First-principles data

We ran HISS on a (1 0 0)-oriented surface of Hf2PdSi2 (#12) (17.9 Å thick film) (remark: doubtful: it includes the strain energy of another functional's geometry) and found that its γ_surf is 2.26 J/m².
When Ca substituting for Ba (site 2 of 2) in BaGaGe (P63/mmc) (1 in 12) is calculated with PBEsol, the substitutional energy is 0.27 eV.
We ran HSE12 on a substitutional chromium impurity at the titanium site in 1T-TiTe2 (#164) (1 out of 9) and found that its total magnetic moment per cell is 2.77 Bohr magnetons and its largest local magnetic moment (spin contribution) is 3.253 Bohr magnetons.
When a neutral magnesium-on-germanium antisite defect in ordered SrMgSi0.5Ge0.5 (#99) (supercell size: 24 atoms) is calculated with r2SCAN, the D(E) averaged from about 0.4 eV below to about 0.4 eV above EF is 0.234 states/eV per atom.
When ordered Cd0.2Hg0.8S0.5Se0.5 (#8) is calculated with SevenNet-l3i5 (machine-learned potential), the arithmetic mean of the Voigt and Reuss shear moduli is 13.33 GPa, the isotropic Young's modulus in the Voigt–Reuss–Hill (VRH) scheme is 36.54 GPa and the νH is 0.371.
When Ca4GeTe3Se2 (P1) is calculated with optB88-vdW (remark: doubtful: it includes the strain energy of another functional's geometry), the Ca4GeSe5–Ca4GeTe5 mixing energy (I4 endmembers as reference) is 26.11 meV per atom.
When NbWSe2Te2 (#8) is calculated with rVV10, the incompressibility is 43 GPa.
We ran r2SCAN+rVV10 on a substitutional tantalum impurity at the titanium site in Ti3Ni2Au3 (#189) (1 out of 9) and found that its substitutional energy is 0.90 eV.
When Al3PO7 (#160) is calculated with MS-B86bl, the calculated widest band gap in the vicinity of the Fermi level is 5.902 eV and the calculated HOMO-LUMO gap is 5.902 eV.
When Nb4InB2P (#187) is calculated with PET-OMAD-S (machine-learned potential), the c44 is 120.6 GPa, the νH is 0.248, the longitudinal wave velocity of the polycrystalline aggregate is 6.189 km s⁻¹, the polycrystalline transverse sound velocity is 3.582 km s⁻¹ and the Debye temperature ΘD from the average sound velocity is 479.0 K.
We ran MACE-MPA-0 (machine-learned potential) on VNi2Al (Fm-3m) and found that its heat of formation is -0.37 eV/atom.
We ran HSEsol on Au4Si (I-42m) and found that its calculated E_gap is 0.00 eV.
We ran r2SCAN on a neutral vacant indium site in Ta3In2Se6 (#5) (supercell size: 33 atoms) and found that its D(E) averaged from about 0.4 eV below to about 0.4 eV above EF is 0.377 states/eV per atom.
We ran PBEsol on a (1 1 0)-oriented surface of Ta5W4 (#139) (13.7 Å thick film) and found that its D(E) averaged from about 0.2 eV below to about 0.2 eV above EF is 0.857 states/eV per atom.
When a substitutional tellurium impurity at the arsenic site (6-fold site) in As2Se3 (#12) (1 out of 12) is calculated with HSE06, the calculated widest band gap in the vicinity of the Fermi level is 0.800 eV and the calculated HOMO-LUMO gap is 0.000 eV. In experiments on undoped As2Se3 (amorphous), the optical gap is 1.75 eV (approximate).
We ran r2SCAN+SOC on a (1 1 0)-oriented surface of IrIn3 (#62) (11.1 Å thick film) and found that its calculated E_gap is 0.00 eV. As measured, bulk IrIn3 (P42/mnm) has a band gap of 0 eV (metallic, no gap).
When a (10-10)-oriented surface of Ca2Mg3Ir (#194) (15.3 Å thick film) is calculated with r2SCAN+D3(BJ), the γ_surf is 0.89 J/m².
When Ca2Ge3O8 (#12) is calculated with SevenNet-l3i5 (machine-learned potential), the incompressibility is 130 GPa.
When a substitutional fluorine impurity at the oxygen site (site 2 of 4) in Cd2SnSi2O8 (#12) (1 out of 16) is calculated with HSE06 (remark: doubtful: it includes the strain energy of another functional's geometry), the substitutional energy is 1.51 eV.
We ran r2SCAN on a (1 0 0)-oriented surface of ZrCoGe (#129) (9.5 Å thick film) and found that its calculated E_gap is 0.00 eV.
We ran r2SCAN on Pb6Se5Te (#47) and found that its cell parameter a is 4.404 Å, its cell parameter along the b axis is 6.262 Å and its lattice parameter c is 13.23 Å.
We ran LDA on a (11-20)-oriented surface of Sc4Ag2ZnGa (#166) (9.5 Å thick film) and found that its E_vac − EF is 3.97 eV.
When the (100) surface of CaLa2ThN4 (I4/mmm) (12.8 Å film) is calculated with HSEsol, the EA is 1.68 eV.
When Zr3N2S (#194) is calculated with r2SCAN+rVV10, the D(E) averaged from about 0.4 eV below to about 0.4 eV above EF is 0.287 states/eV per atom.
When a neutral Ag-on-Ca antisite in CaAg2 (Imma) (24-atom cell) is calculated with r2SCAN+D4, the D(E) averaged from about 0.4 eV below to about 0.4 eV above EF is 0.362 states/eV per atom.
When LaPd8In2 (#2) is calculated with r2SCAN+SOC, the D(E) averaged from about 0.4 eV below to about 0.4 eV above EF is 0.401 states/eV per atom.
We ran r2SCAN+rVV10 on Re substituting for W in WO3 (Pm-3m) (1 in 8) (remark: doubtful) and found that its total magnetic moment per cell is 0.333 Bohr magnetons and its largest local magnetic moment (spin contribution) is 0.062 Bohr magnetons.
We ran optPBE-vdW on a (1 1 0)-oriented surface of K3NbSe2Te2 (#42) (16.2 Å thick film) and found that its EA is 3.88 eV.
We ran TASK on a (1 0 0)-oriented surface of InGa3Al2As6 (#5) (18.2 Å thick film) and found that its EA is 3.58 eV.
When ErAgW2O8 (C2/m) is calculated with PBEsol, the cell parameter a is 9.814 Å, the cell parameter along the b axis is 10.69 Å and the lattice parameter c is 7.141 Å. In the lab, ErAgW2O8 (C2/m) shows a = 9.86, b = 10.67, c = 7.2 Å (diffraction, on the paper's own axes).
When a sheet of GeSeTe (Pmm2) (2 layers) is calculated with r2SCAN+D3(BJ), the cleaving energy is 0.38 J/m².
We ran PET-MAD-S 1.6 (machine-learned potential) on In substituting for Ga in Ir3Ga2Al (P4/mmm) (1 in 8) and found that its substitutional energy is 1.00 eV.